SnSi₃Ge₄ [P3m1, #156], 1.5 GPa
functional: WC
DOS near EF (about ±0.2 eV): 0.108 states/eV per atom

Cs5CuO2Te [P4/mmm], at 1 GPa
functional: r2SCAN+D3(BJ)-ATM
lowest zone-center optical phonon frequency (negative if imaginary): 34.10 cm-1

Sn₃Cd₂O₈ [C2/m, #12]
functional: r2SCAN meta-GGA
average bond length from Cd to its 5 closest atoms: 2.305 Å

Sn₄AsBr₅ [C2/m, #12]
functional: DSH
calculated electronic band gap: 1.09 eV

AgSr₂P [R3̄m, #166]
functional: r2SCAN meta-GGA
conduction-band effective mass: 0.28 m_e

InHf₂S [R3m, #160]
functional: SOGGA11
E_form: -0.85 eV/atom

zircon-type ScVO4 [I41/amd], at 4 GPa
functional: HSE06 hybrid DFT
calculated electronic band gap: 4.28 eV
measured: ScVO4 (I41/amd) at ambient pressure: optical gap = 3.49 eV (77 K, lowest band of the luminescence excitation spectrum)

K2TiH6 [P-62m], on the lattice of K2HfH6
functional: DFT (PBEsol)
remark: doubtful: two programs disagree under PBEsol; without LO-TO splitting
maximum zone-center phonon frequency (no LO-TO splitting): 1382 cm-1

CaCs₂TeS [Ima2, #46]
functional: PET-OMat-S (machine-learned potential)
average volume per atom: 45.2 Å3/atom

ZrGa2-type Al₂Ti, (100) in-plane biaxial strain of -3%, no out-of-plane cell relaxation
functional: HSE06 hybrid DFT
calculated electronic band gap: 0.00 eV

Pd₂CaPSb [I4mm, #107]
functional: r2SCAN+rVV10
DOS near EF (about ±0.2 eV): 0.356 states/eV per atom

AlSe (aluminum monoselenide) [Fm3̄m, #225]
functional: HSE06+D3(BJ)
average volume per atom: 18.9 Å3/atom